Computed values

We ran PET-OMAD-S+D3(BJ) (machine-learned potential) on C4H6O2S2 [P-1] (remark: without LO-TO splitting) and found that its highest optical phonon frequency at Γ is 3067 cm-1. We ran SevenNet-l3i5+D3(BJ) (machine-learned potential) on CsScSe2 [No. 15] (remark: without LO-TO splitting) and found that its highest optical phonon frequency at Γ is 335 cm-1. We ran r2SCAN meta-GGA on LiLaSe2 [No. 166] (remark: without LO-TO splitting) and found that its highest optical phonon frequency at Γ is 245 cm-1. We ran GFN1-xTB (tight binding) on PtCu6 [R-3] (remark: without LO-TO splitting) and found that its highest optical phonon frequency at Γ is 149 cm-1. Experimentally, CH4N2O (P-421m) has a highest zone-centre phonon of 3453 cm⁻¹ (film, FTIR transmission). We ran r²SCAN+D3(BJ) on urea phase I (CH4N2O) (remark: without LO-TO splitting) and found that its highest optical phonon frequency at Γ is 3601 cm-1. When WSe3 (tungsten triselenide) [No. 127] is calculated with PET-OMAD-S (machine-learned potential) (remark: without LO-TO splitting), the highest optical phonon frequency at Γ is 346 cm-1. When Ca2ZnSO6 [No. 148] is calculated with GGA-PBEsol (remark: without LO-TO splitting), the highest optical phonon frequency at Γ is 753 cm-1. We ran rVV10 on NiOBr [No. 59] (remark: without LO-TO splitting) and found that its highest optical phonon frequency at Γ is 608 cm-1. When TaAg5 [No. 123] is calculated with EAM (force field) (remark: without LO-TO splitting), the highest optical phonon frequency at Γ is 165 cm-1. When YCuTe2 [No. 164] is calculated with GGA-PBEsol (remark: without LO-TO splitting), the highest optical phonon frequency at Γ is 189 cm-1. We ran SevenNet-0 (machine-learned potential) on AgNaTa2O6 [No. 38] (remark: without LO-TO splitting) and found that its highest optical phonon frequency at Γ is 833 cm-1. When MgHfCo2 [Fm-3m] is calculated with GGA-PBEsol (remark: without LO-TO splitting), the highest optical phonon frequency at Γ is 330 cm-1. When Sc3PtGa5 [No. 189] is calculated with MACE-MPA-0 (machine-learned potential) (remark: without LO-TO splitting), the highest optical phonon frequency at Γ is 220 cm-1. When unstrained CuCNS (3-layer polytype, R3m) is measured, the highest zone-centre phonon is 2173 cm⁻¹ (powder, Raman). We ran GGA-PBEsol on 2H β-CuCNS (-2.4% uniaxial strain along [1-100], other dimensions held) (remark: without LO-TO splitting) and found that its highest optical phonon frequency at Γ is 2203 cm-1. When Ti4PdCu [No. 65] is calculated with PET-OMat-S (machine-learned potential) (remark: without LO-TO splitting), the highest optical phonon frequency at Γ is 296 cm-1. We ran PET-MAD-S 1.6+D3(BJ) (machine-learned potential) on ZrSn2S4Se2 [C2/m] (remark: without LO-TO splitting) and found that its highest optical phonon frequency at Γ is 337 cm-1. We ran PET-OMAD-S (machine-learned potential) on Sr3PtAl2InSi2 [Amm2] (remark: without LO-TO splitting) and found that its highest optical phonon frequency at Γ is 279 cm-1. We ran PET-OMat-S (machine-learned potential) on EuPd5 [No. 216] (remark: without LO-TO splitting) and found that its highest optical phonon frequency at Γ is 269 cm-1. When C10H8Br2Cl2N2Pd [P-1] is calculated with HSE06+D3(BJ) (remark: without LO-TO splitting), the highest optical phonon frequency at Γ is 3245 cm-1. We ran SevenNet-0+D3(BJ) (machine-learned potential) on C6H8FNS2 [No. 76] (remark: without LO-TO splitting) and found that its highest optical phonon frequency at Γ is 3282 cm-1. When CsNaInBi [R3m] is calculated with PET-OMat-S (machine-learned potential) (remark: without LO-TO splitting), the highest optical phonon frequency at Γ is 184 cm-1. We ran rVV10 on C18H12Br4 [No. 2] (at 2 GPa) (remark: without LO-TO splitting) and found that its highest optical phonon frequency at Γ is 3142 cm-1. When Sc5Mn4Cu [P4/mmm] is calculated with SevenNet-0 (machine-learned potential) (remark: without LO-TO splitting), the highest optical phonon frequency at Γ is 199 cm-1. We ran PET-MAD-S 1.6 (machine-learned potential) on ScCu5 [No. 216] (remark: without LO-TO splitting) and found that its highest optical phonon frequency at Γ is 350 cm-1.